Calculated properties

As measured, Th (Fm-3m) has a work function of 3.46 eV. With r²SCAN, we obtain for the (211) surface plane of Th (space group No. 229) a workfunction of 3.15 eV. Measurements on ScNa3Br6 (P-31c) find a volume of 29.78 Å³/atom (diffraction). Calculations on ScNa3Br6 (space group No. 163) with r2SCAN+rVV10 yield a volume of 29.0 Å³/atom. Calculations on PtSrLi (space group No. 194) with GGA-PBE yield a volume of 23.3 Å³/atom. Calculations on Ca2PI (space group No. 166) with HSE06 yield a computed E_g^dir of 2.73 eV.